Calculated properties

When hexagonal WSi2 (space group P6222) (+2% biaxial strain in the (11-20) plane) is calculated with DFT-r2SCAN, the lattice constant a is 4.639 Å, the lattice constant c is 6.746 Å, the density is 9.655 g/cm³, the mean distance to the nearest neighbour is 2.601 Å, the shortest distance from W to its first shell of neighbours is 2.612 Å and the longest distance from W to its first shell of neighbours is 2.726 Å. When unstrained WSi2 (CrSi2 type (C40), P6222) is measured, the density is 10.12 g/cm³ (X-ray density). When unstrained WSi2 (CrSi2 type, hexagonal, P6222) is measured, a = 4.614, c = 6.414 Å (300 K).

When Sr3Si2P4 (space group C2/c) is calculated with SevenNet-l3i5 (machine-learned potential), the volume is 25.2 Å³/atom.

When Al₂B₃N₄P (space group #44) (+2.25% shear, axes [001] and [100]) is calculated with DFT-PBE (remark: without LO-TO splitting), the highest zone-center phonon is 997 cm-1.

We ran BLYP on CuS (cupric sulfide) (space group #131) and found that its density of states within about 0.2 eV of the Fermi level is 0.383 states/eV per atom and its mean Fermi velocity is 6.312 10⁵ m/s.

When ZrTiGe2Si2 (space group F222) is calculated with DFT (LDA) (remark: doubtful: it includes the strain energy of another functional's geometry), the formation energy is -0.59 eV/atom.

We ran GW (G₀W₀@PBEsol) on O3-NaRhO₂ (+1.5% isotropic strain within the (0001) plane) and found that its theoretical band gap is 2.37 eV. When unstrained NaRhO2 (R-3m) is measured, the band gap is 1.8 eV (298 K, UV-vis diffuse reflectance).

When Ta2W2C3N (space group Fmm2) is calculated with MACE-MPA-0 (machine-learned potential), the volume is 10.7 Å³/atom.

We ran HSE06@PBE on HfSnC₂ (hafnium tin carbide) (space group #8) (+4.5% shear, axes [010] and [001]) and found that its theoretical smallest direct gap is 2.728 eV.

We ran DFT-HSE06 on PbSc₂SnO₆ (lead scandium tin oxide) (space group #123) and found that its theoretical band gap is 0.00 eV.

When GaAl7N8 (space group Pmm2) (+0.5% uniaxial strain along [001]) is calculated with DFT-PBEsol (remark: doubtful), the hole mass (harmonic mean over directions) is 1.116 m_e.

We ran DFT-PBE on TaNb3N4 (space group Pmm2) and found that its formation energy is -1.14 eV/atom.

We ran non-SCC DFTB (tight binding) on alpha-cristobalite SiO2 (space group P41212) and found that its energy relative to the P3121 structure is 1.77 meV/atom.

We ran SevenNet-0 (machine-learned potential) on Ge₂STe (space group #8) (+2% isotropic strain within the (001) plane) and found that its energy relative to the unstrained cell is 2.881 meV/atom and its mean in-plane stress, positive in tension is 0.809 GPa.

We ran WC on Ni₂InSb (nickel indium antimonide) (space group #31) and found that its density of states within about 0.2 eV of the Fermi level is 0.387 states/eV per atom.

We ran PBEsol+D3 on Na3SI (space group Pm-3m) (started as R32) and found that its energy relative to the Pm-3m structure is -0.09 meV/atom.

We ran DFT-PBE on In₆PAs₄Sb (space group #146) (uniaxial strain ∥ [11̄00]: -0.5%) and found that its volume is 30.0 Å³/atom.

We ran rev-vdW-DF2 on zincblende gallium antimonide (+3% axial strain along [111] at fixed cross-section) and found that its energy relative to the unstrained cell is 7.506 meV/atom and its uniaxial stress, positive in tension is 2.525 GPa.

We ran PET-OMat-S (machine-learned potential) on the Cu-Ga-Al compound Cu₂Ga₃Al₃ (space group #115) (at 5 GPa) and found that its volume is 14.6 Å³/atom.

When Ge₅SnN₈ (space group #82) is calculated with DFT-PBEsol (remark: doubtful), the hole mass (harmonic mean over directions) is 1.536 m_e.

We ran PET-OMat-S (machine-learned potential) on the Fe-Pt-Ni compound FePtNi₂ (space group #51) (biaxially strained by +3% in the (100) plane, cell otherwise fixed) and found that its energy relative to the unstrained cell is 29.63 meV/atom and its mean in-plane stress, positive in tension is 11.98 GPa.

We ran PET-OMAD-S (machine-learned potential) on GeSiO₄ (space group #186) and found that its volume is 18.9 Å³/atom.

When Hf₂Mo₂CN₃ (space group #166) is calculated with PET-MAD-S 1.6 (machine-learned potential) (remark: without LO-TO splitting), the highest zone-center phonon is 626 cm-1.

When HgZnSTe (space group #156) is calculated with DFT-r2SCAN, the volume is 27.2 Å³/atom.

We ran DFT-PBE on Zr3SiO8 (space group Cmmm) and found that its theoretical band gap is 2.56 eV.